At the HSE06 level, CdZn2Se3 (P3m1) (under 3 GPa) shows a lowest zone-center optical phonon frequency (negative if imaginary) of 35.32 cm⁻¹. According to r2SCAN, In2O3 (Pbcn) (+0.75% strain applied along the [010] axis) has a volume of 12.4 Å³ per atom. Experiment gives unstrained In2O3 (R-3c) a volume of 12.61 Å³/atom (diffraction). According to r2SCAN, CdHg3Zn2Se6 (P1) has a Γ-point frequency of the computational cell's topmost phonon branch of 208.9 cm⁻¹ and a ΔE_mix vs. Imm2 Cd2ZnSe3 and Imm2 Hg2ZnSe3 of 0.819 meV/atom. According to r2SCAN, PbO2 (I41/amd) (+3% equibiaxial strain in (100)) has a theoretical electronic band gap of 0.00 eV. When unstrained PbO2 (β, P42/mnm) is measured, the optical gap is 1.7 eV.